wurtzite GaN in P63mc, -1.5% biaxial strain in the (0001) plane | DFT (PBEsol) | volume 11 Å³/atom; vs measured: unstrained GaN (P63mc): volume = 11.52 Å³/atom (diffraction)
trisodium vanadate (Na₃VO₄) in I4̄2m, #121, 4 GPa | DFT (PBEsol) | volume 14 Å³/atom
double perovskite cesium sodium lanthanum chloride | DFT (PBEsol) | volume 32 Å³/atom
Fe₃Ga₈Lu₃ in Immm, #71 | DFT (PBE) | volume 17 Å³/atom
zinc silicon nitride (ZnSiN₂) in P3m1, #156, +1.6% axial strain in the [11̄00] direction | DFT (PBEsol) | volume 11 Å³/atom
LiBaPrTeO6 in F-43m | LDA+U | volume 12 Å³/atom
zirconium(IV) sulfide (ZrS₂) in Fm3̄m, #225 | PET-MAD-S 1.6 (machine-learned potential) | volume 20 Å³/atom
Mg2AsBr in R3m | PET-OMat-S (machine-learned potential) | volume 30 Å³/atom
3C-silicon carbide in F4̄3m, #216 | SCAN | volume 10 Å³/atom; vs measured: volume = 10.35 Å³/atom (diffraction)
cubic perovskite strontium stannate, -1% axial strain in the [001] direction | PET-MAD-S 1.6+D3(BJ) (machine-learned potential) | volume 13 Å³/atom; vs measured: unstrained SrSnO3 (Pnma): volume = 13.07 Å³/atom (diffraction)
Co₃RuSi₄ in R3, #146, -2% (0001) biaxial strain | MACE-MPA-0 (machine-learned potential) | volume 11 Å³/atom
silicon dioxide (SiO₂) in P4₁2₁2, #92, 5 GPa | non-SCC DFTB (tight binding) | volume 11 Å³/atom; vs measured: SiO2 (P41212) at ambient pressure: volume = 14.35 Å³/atom (diffraction)